1. NaWSbO6 [R3, rhombohedral]: HSE06 hybrid DFT calculated band gap 4.0 eV
2. CsBr4Cl [Cmcm, orthorhombic]: r2SCAN+rVV10 volume 36 Å³ per atom
3. SmH3 [I4/mmm, tetragonal]: r2SCAN meta-GGA density 6.76 g/cm³, energy above competing phases 61 meV/atom; vs observed: SmH3 (hexagonal, P-3c1): density = 6.06 g/cm³
4. BaW2TeO9 [P21, monoclinic]: r2SCAN, of the electrons alone, at long wavelengths refractive index 2.041, birefringence 0.115
5. NaAsTe2 [P21, monoclinic]: r2SCAN+rVV10 volume 30 Å³ per atom
6. 1T-NbTe2 [P-3m1, trigonal]: r2SCAN+rVV10 density 7.10 g/cm³, energy above competing phases 34 meV/atom, cohesive energy 4.44 eV/atom, states at Fermi level 0.66 per eV per atom; vs observed: NbTe2 (C2/m): density = 7.62 g/cm³
7. Rb3Sn2Br9 [P3m1, trigonal]: r2SCAN+rVV10 with independent particles and HSE06's gap electronic permittivity by independent particles 5.40, spread of the onset of absorption between polarisations 0.02 eV, limiting solar efficiency of a film 50 nm thick 17.6 %, absorption coefficient at 589 nm 11.54 per μm
8. Th2RuI2 [P-3m1, trigonal]: r2SCAN, from the optical spectrum plasma energy of the free electrons 1.70 eV
9. YZrNi2Ge4 [Immm, orthorhombic]: r2SCAN, from the Fermi surface mean plasma frequency 3.17 eV
10. CsClF2 [R-3m, rhombohedral]: DD-r2SCANH with spin-orbit coupling excess of the least direct gap over the band gap by DD-r2SCANH 0.04 eV
11. SrIr2Ga2 [I4/mmm, tetragonal]: r2SCAN meta-GGA volume 19 Å³ per atom
12. NaNbMoB6 [R3m, rhombohedral]: phonons alone in r2SCAN, at 300 K mean free path of electrons at 300 K in r2SCAN 24.0 nm
13. NaMg4Tl4Pb [P4/m, tetragonal]: PBEsol, at 300 K with vibrations volume at 300 K with vibrations by PBEsol 25.14 Å³ per atom
14. Na3PoTe2 [Cmcm, orthorhombic]: r2SCAN+rVV10 width of the clear window above the lowest plasmon 0.74 eV, width of the hyperbolic range of photon energy 2.91 eV, chroma C* 1, lightness L* 70, redness a* 0.00, yellowness b* -1
15. Tl3NbO4 [Ama2, orthorhombic]: r2SCAN meta-GGA calculated least direct gap 2.94 eV
16. NiRhH2 [R-3m, rhombohedral]: r2SCAN meta-GGA magnetic moment 0.0 μB per atom
17. Sn2OS [P4/nmm]: r2SCAN, averaged at 300 K mean hole mass 1.01 mₑ
18. InHfCl4F [C2/m, monoclinic]: r2SCAN+rVV10 calculated Kane energy of the transition across the least direct gap 0.94 eV
19. ThFe3Ni2 [P6/mmm, hexagonal]: r2SCAN meta-GGA largest atomic moment 2.73 μB, magnetisation 1.06 T, size of the spin polarisation at Fermi level 66 %, lead of parallel spins over the best other order 8 meV per magnetic atom
20. NaCaTi2VSiO10 [P1, triclinic]: r2SCANh formation energy -3.1 eV per atom
21. Ba2P [Pnma, orthorhombic]: r2SCAN meta-GGA largest atomic moment 0.16 μB, magnetisation 0.10 T, size of the spin polarisation at Fermi level 45 %, lead of parallel spins over the best other order 45 meV per magnetic atom
22. TlInSe2 [R-3m, rhombohedral]: r2SCAN meta-GGA (remark: without LO-TO splitting) highest zone-center phonon 167 cm⁻¹
23. PbMo2O6 [P4/mmm, tetragonal]: DFT (PBEsol) formation energy -1.9 eV per atom
24. IrSb [P63/mmc, hexagonal]: r2SCAN meta-GGA calculated band gap 0.0 eV
25. RbKMoO4 [C2/m, monoclinic]: r2SCAN meta-GGA magnetic moment 0.0 μB per atom
26. CuGaCl4 [P-42c]: r2SCAN+rVV10 with independent particles and HSE06's gap, where absorption reaches 1 per μm (remark: by direct transitions alone, 0.09 eV above the indirect gap) photon energy at which absorption reaches 1 per μm 3.90 eV
27. TiSn2O4 [P42/mbc, tetragonal]: r2SCAN+rVV10 formation energy -2.3 eV per atom
28. LiTlTe2 [I-42d, tetragonal]: derived from perturbation theory for the dielectric response (r2SCAN) largest principal refractive index 3.03, mean Born charge of Tl 3.16 e
29. CdIBr [P3m1, trigonal]: r2SCAN+D4 lowest optical vibration 66 cm⁻¹, highest vibration at Γ, with the longitudinal shift 164 cm⁻¹, total width of the hyperbolic ranges 68 cm⁻¹, lowest polar vibration 95 cm⁻¹
30. PdNb2Te6 [C2/m, monoclinic]: r2SCAN+rVV10 density 7.15 g/cm³, energy above competing phases 7 meV/atom, cohesive energy 4.14 eV/atom, states at Fermi level 0.25 per eV per atom
31. YC2 [Cmcm, orthorhombic]: r2SCAN meta-GGA volume 12 Å³ per atom; vs observed: YC2 (I4/mmm): volume = 13.95 Å³/atom (diffraction)
32. Pb4PtS3 [Pm-3m]: r2SCAN meta-GGA formation energy -0.5 eV per atom